| Crystal | Symmetry | System | Method | Remark | Result | lab value |
|---|---|---|---|---|---|---|
| ordered Mg0.5Zn0.5Se | P-6m2 | - | DFT (LDA) | - | Voigt–Reuss–Hill shear modulus 18.70 GPa; E_Hill 51.05 GPa; second-order elastic constant C11 89.28 GPa; second-order elastic constant C12 70.50 GPa; second-order elastic constant C13 37.49 GPa; second-order elastic constant C33 100.2 GPa | - |
| TaSi3C2Ge2 | P-4m2 | - | DFT-r2SCAN | - | atomic volume 14.6 Å3/atom | - |
| corundum-type Ta2Mg4O9 | - | pressurized to 3 GPa | MACE-MPA-0 (machine-learned potential) | - | atomic volume 11.0 Å3/atom | Ta2Mg4O9 (P-3c1) at ambient pressure: volume = 10.82 Å³/atom (diffraction) |
| C18H4Cl4As4S4 | P-1 | - | r²SCAN+D3(BJ) | doubtful: the cells may differ in a second way, such as a distortion that only some of them made, so their differences needn't come from the stated change | conduction-band effective mass 2.80 m_0 | - |
| Sr2Ca2Cr3O10 | I4/mmm | - | PBE+U | - | formation energy -2.68 eV per atom | - |
| ordered LiIn0.5Ga0.5SeTe | C2 | - | DFT-PBEsol | - | minimum optical phonon frequency ω_min at the Γ point (imaginary modes negative) 50.60 cm-1 | - |
| Sr2GeO2Te2 | C2/m | - | DFT-r2SCAN | - | mass density 5.443 g/cc; average nearest-neighbor distance 2.327 Å; unit-cell parameter a 11.96 Å; unit cell dimension b 4.108 Å; c-axis lattice parameter 7.758 Å; β (conventional cell) 121.1 ° | - |
| beta-indium(II) selenide | P6_3/mmc | +1% isotropic strain within the (0001) plane | SevenNet-l3i5+D3(BJ) (machine-learned potential) | without LO-TO splitting | highest Γ-point phonon frequency 213 cm-1 | unstrained InSe (P63/mmc): highest zone-centre phonon = 227 cm⁻¹ (micro-Raman at room temperature) |